Formula	Symmetry	experimental value	Functional	E_f [eV per atom]
hexagonal MoTe₂	P6₃/mmc, hexagonal	MoTe2 (P21/m): formation enthalpy -84 kJ/mol (powder, 298.15 K, quoted from O'Hare and Hope)	HSE06+D3	-0.3